Task: estimate the HSE06 result for FeCoNi2 (P4/mmm) (-2% biaxial strain in the (001) plane).
Answer: V/N 11.1 Å³ per atom

Q: What does PBEsol give for Cs₂KRhCl₆ (Fm-3m, #225)?
A: The V/N is 29.1 Å³ per atom.

Q: What does r²SCAN+SOC give for Zr2TeS (Pmc21)?
A: The V/N is 22.6 Å³ per atom.

Q: What does LDA give for 4H-SnS2 (P63mc)?
A: The V/N is 21.9 Å³ per atom.

When PbFCl (P4/nmm) is measured, the volume is 20.40 Å³/atom (diffraction).
Task: estimate the PET-MAD-S 1.6 (machine-learned potential) result for matlockite PbFCl.
Answer: V/N 20.5 Å³ per atom

Q: What does PBEsol+D3(BJ) give for CdSiS₃ (R-3, #148)?
A: The V/N is 18.1 Å³ per atom.

Q: What does vdW-DF3-opt1 give for Na2CdSnSe4 (I-4) (remark: doubtful: it relaxed to a cell whose proportions differ from the given one's by over 8%)?
A: The V/N is 29.5 Å³ per atom.

Task: estimate the PBEsol result for LaRuP (P63/mmc).
Answer: V/N 19.9 Å³ per atom

Q: What does r2SCAN give for Cs₂SeI₄ (I4/mmm, #139) (-1.2% biaxial strain in the (001) plane)?
A: The V/N is 52.1 Å³ per atom.

Task: estimate the vdW-DF-C09 result for NiAu₃ (P4/mmm, #123).
Answer: V/N 15.4 Å³ per atom

Task: estimate the SCAN+rVV10 result for Mg₂BrI₃ (Pm, #6).
Answer: V/N 32.6 Å³ per atom

Task: estimate the PBEsol result for Cu₂MgSiO₄ (C2/m, #12).
Answer: V/N 10.1 Å³ per atom

Task: estimate the r2SCAN result for Sc₂SeS (P6₃/mmc, #194).
Answer: V/N 18.9 Å³ per atom

Q: What does SG4 give for CuSnBi (F-43m, #216) (at 3 GPa)?
A: The V/N is 22.7 Å³ per atom.

When unstrained In6WO12 (R-3) is measured, the volume is 12.19 Å³/atom (diffraction).
Task: estimate the PET-OMAD-S+D3(BJ) (machine-learned potential) result for In₆WO₁₂ (R-3, #148) (-1.5% biaxial strain in the (0001) plane).
Answer: V/N 12.0 Å³ per atom

Q: What does SCAN give for BeZnS₂ (P-4m2, #115) (at 6 GPa)?
A: The V/N is 15.8 Å³ per atom.